When Ba2RhTaO6 (space group Fm-3m) is calculated with PBEsol (remark: without LO-TO splitting), the ω_max(Γ) is 799 1/cm.
When V₂CoS₆ (space group C2/m) is calculated with rVV10+SOC, the electronic DOS in a window of about ±0.2 eV centered on the Fermi energy is 0.449 states/eV per atom, the maximum spin magnetic moment on a single atom is 0.511 μ_B and the largest absolute orbital contribution to an atom's magnetic moment is 0.009 μ_B.
We ran rVV10 on ZnMnTe₂ (space group P4̄m2) and found that its maximum phonon frequency at Γ (simulation cell) is 212.6 1/cm and its maximum spin magnetic moment on a single atom is 3.882 μ_B.
When Ti2SiGe (space group P2/m) is calculated with LDA (VWN) (remark: doubtful), the mean Fermi velocity ⟨v_F⟩ is 3.329 10⁵ m/s.
We ran r2SCAN on Fe₂LiIO₆ (space group R3) and found that its magnetization M is 0.00 μB per atom.
When Mg₃MnSe₄ (space group P4̄2m) is calculated with PBEsol+DMFT, the calculated band gap E_g is 2.99 eV.
When MgHf₂N (space group Cmcm) (in the Hf₂ZnN lattice) is calculated with PBEsol, the frequency of the lowest Γ-point optical mode (negative values denote imaginary frequencies) is 90.76 1/cm.
When Al₃Ni₂Co (space group P4/mmm) is calculated with WC, the electronic DOS in a window of about ±0.2 eV centered on the Fermi energy is 0.480 states/eV per atom.
When SrS₂ (strontium disulfide) (space group Immm) is calculated with LDA, the frequency of the lowest Γ-point optical mode (negative values denote imaginary frequencies) is 115.8 1/cm.
We ran PET-OMAD-S (machine-learned potential) on CaNaP (space group P6̄2m) and found that its cell volume per atom is 22.2 Å^3/atom.
We ran r2SCAN on antiperovskite ZnCu₃N and found that its cell volume per atom is 11.8 Å^3/atom.
When Co₃Ni₂Pt (space group P4/mmm) (in the PtNi₂Al₃ lattice) is calculated with r2SCAN, the magnetization M is 1.32 μB per atom.
We ran HSE06 on In₄N₂PAs (space group I4̄) ((001) in-plane biaxial strain of +3%) and found that its calculated minimum vertical band gap is 0.172 eV, its elastic strain energy is 11.82 meV per atom and its average in-plane normal stress (+ tensile, − compressive) is 2.960 GPa.
We ran PBEsol on MgK₂H₃F (space group Immm) and found that its incompressibility is 28 GPa.
In the lab, unstrained Mg2Si (Fm-3m) shows a volume of 21.22 Å³/atom (diffraction). We ran r2SCAN on Mg₂Si (magnesium silicide) (space group Fm3̄m) ((001) in-plane biaxial strain of +1%) and found that its cell volume per atom is 21.5 Å^3/atom.
When PbMgCs₂Te₄ (space group I4̄2m) is calculated with PBEsol, the E_f is -0.67 eV/atom.
When PdCaF₅ (space group C2/c) is calculated with r2SCAN, the E_f is -2.63 eV/atom.
We ran HSE06 on AlAgMg₂Se₄ (space group I4̄2m) and found that its Θ_D (elastic) is 241.5 K.
When ZnBeS₂ (space group I4̄2d) is calculated with r2SCAN-L, the cell volume per atom is 16.8 Å^3/atom.
When InAl4P5 (space group R3m) (at 4.5 GPa) is calculated with Hartree-Fock, the cell volume per atom is 21.3 Å^3/atom.
In experiments on unstrained SnIn (phase not stated), the band gap is 0 eV (a metal, no gap). We ran HSE06 on SnIn (space group P4/mmm) (+2% strain applied along the [100] axis) and found that its calculated band gap E_g is 0.00 eV.
When MgBa₂Te₂I₂ (space group I4/mmm) is calculated with HSE06, the calculated minimum vertical band gap is 2.153 eV.
When Mg₄CsP₃ (space group P4/mmm) is calculated with PBEsol, the E_f is -0.66 eV/atom.
We ran PET-OMat-S (machine-learned potential) on AgIn5S4Se4 (space group P-42m) and found that its Voigt–Reuss–Hill shear modulus is 13.46 GPa, its Young's modulus (Voigt–Reuss–Hill average) is 34.42 GPa, its stiffness matrix element C11 is 38.94 GPa, its stiffness matrix element C12 is 24.47 GPa, its stiffness matrix element C13 is 18.35 GPa and its stiffness matrix element C33 is 34.58 GPa.